Calculated properties

At the DFT (LDA) level, NpAsTe (P4/nmm) shows a net magnetization of 1.18 μB/atom.

At the DFT-PBEsol level, IrCu4Ag (P3m1) (uniaxially strained by +2% along [11-20]) shows an average volume per atom of 13.0 A^3/atom.

At the PET-OMat-S (machine-learned potential) level, Ba5Sr3Ca2Zn2 (I4mm) (I4mm ordering, 53% unlike pairs) shows a Debye characteristic temperature from elastic data of 134.6 K.

At the DFT-PBEsol level, ZrTaNbMoS8 (Pmm2) (remark: doubtful: a missing or small moment may come from starting with too little spin, or none) shows a D(E) averaged from about 0.4 eV below to about 0.4 eV above EF of 0.516 states/eV per atom and a maximum spin magnetic moment on a single atom of 0.000 Bohr magnetons.

At the DFT (r2SCAN) level, TiNbSn2As2 (P4mm) (+1.5% (001) biaxial strain) shows a lattice strain perpendicular to the (001) planes of -0.666 %.

According to hybrid DFT (HSE06), USbTe (P4/nmm) has a net magnetization of 0.92 μB/atom. In the lab, it shows a saturation moment per atom of 0.6433 μB (2 K, vibrating-sample magnetometry).

According to DFT-PBEsol, La4IrO7 (C2/m) (pressure: 4 GPa) has a calculated energy gap of 0.00 eV.

At the OFR2 level, Lu2Mo2C3 (C2/m) (+1.5% (001) biaxial strain) shows a D(E) averaged from about 0.2 eV below to about 0.2 eV above EF of 0.325 states/eV per atom.

According to PBEsol+DMFT, LaCuO3 (R-3c) has a largest screened d-shell local moment in the paramagnetic phase of 0.118 Bohr magnetons, a highest instantaneous on-site magnetic moment of the d electrons of 0.941 Bohr magnetons and a quasiparticle mass enhancement of 1.323.

According to SevenNet-0 (machine-learned potential), RuIrCu3Al5 (Cm) has a formation energy from the elements of -0.48 eV atom⁻¹.

At the DFT-PBEsol level, Ca2Ir3As4 (P4mm) (uniaxially strained by -0.75% along [001]) shows an average volume per atom of 18.6 A^3/atom.

According to HSE06+D3, CO2-III (Cmce) (remark: doubtful: two programs disagree under rVV10) has an average volume per atom of 15.2 A^3/atom. Measurements on CO2 (Pa-3) find a volume of 14.82 Å³/atom (150 K, diffraction).

According to DFT (LDA), Sc8Se3 (R-3m) has a D(E) averaged from about 0.4 eV below to about 0.4 eV above EF of 1.198 states/eV per atom.

According to EAM (force field), Pt3Cu2 (R-3m) (remark: without LO-TO splitting) has a highest optical phonon frequency at Γ of 248 cm-1.

At the MACE-MPA-0 (machine-learned potential) level, YbMnIn5 (P4/mmm) shows a lowest Γ-point phonon frequency excluding acoustic modes (imaginary reported as negative) of 58.39 cm-1.

According to SOGGA11, Ca2LaYAl4Si4 (C2/m) has a D(E) averaged from about 0.4 eV below to about 0.4 eV above EF of 0.424 states/eV per atom.